Crystal	Space group	lab value	Theory	Remark	Volume [Å³ per atom]
orthorhombic Ac2Cu2O2SeS	Imma	-	HSE06	-	18.9
orthorhombic RuCo4Ni	Amm2	-	r²SCAN	doubtful	11.3
tetragonal silver aluminium diselenide (AgAlSe2)	P42/m	AgAlSe2 (I-42d): volume 23.83 Å³/atom (diffraction)	PBEsol	-	28.1
orthorhombic La2NiGaSi2	Imm2	-	PET-OMat-S (machine-learned potential)	-	21.6
orthorhombic Ru2Cu3Pt5Al4	Amm2	-	r²SCAN	-	14.1
orthorhombic As5P	Aem2	-	PET-MAD-S 1.6+D3(BJ) (machine-learned potential)	doubtful: it relaxed to a cell whose proportions differ from the given one's by over 8%	22.9
monoclinic Ge5S2SeTe2	Cm	-	MACE-MPA-0 (machine-learned potential)	-	25.1
Ag2AuIn	P3m1	-	PBEsol	-	18.2
monoclinic LaY2ScO6	Cm	-	SevenNet-0 (machine-learned potential)	-	14.4
orthorhombic Zn8N4HF3	C222	-	MS1	-	11.1
monoclinic HfMoSn2Se8	C2/m	-	r2SCAN+rVV10	not the ground state	25.0
CsCl-type SmTl	-	volume 28.09 Å³/atom (diffraction)	PET-OMat-S (machine-learned potential)	-	28.8
Mg2Pt3Si	R-3m	-	PBEsol	-	15.9
tetragonal AgAl3In2Se8	P-4	-	PBEsol	-	25.6
MgPd6Ag5	Cmmm	-	EAM (force field)	doubtful: it relaxed to a cell whose proportions differ from the given one's by over 8%	16.0
Cd3Hg2S2Te3	Cm	-	PET-OMat-S (machine-learned potential)	-	32.2
orthorhombic YFBr2	Immm	-	r2SCAN+D3(BJ)	-	28.5
vacancy-ordered double perovskite rubidium hexachlorozirconate	Fm-3m	volume 29.29 Å³/atom (diffraction)	HSE06	-	30.9
tetragonal Ba4IrRh3Sb4F4	I-42m	-	PET-MAD-S 1.6 (machine-learned potential)	-	22.8
monoclinic Bi4TeSeS	P21/m	-	GFN1-xTB (tight binding)	doubtful: it relaxed to a cell whose proportions differ from the given one's by over 8%	27.7
orthorhombic AgZn2AlSe4	Fmm2	-	PBEsol	-	23.2
trigonal SrPtPdO6	P312	-	PBEsol	-	13.8
monoclinic LiMnF4	P21/c	-	r2SCAN+rVV10	-	10.7
monoclinic Cs2SnHg2Te4	C2/m	-	PET-MAD-S 1.6+D3(BJ) (machine-learned potential)	-	37.4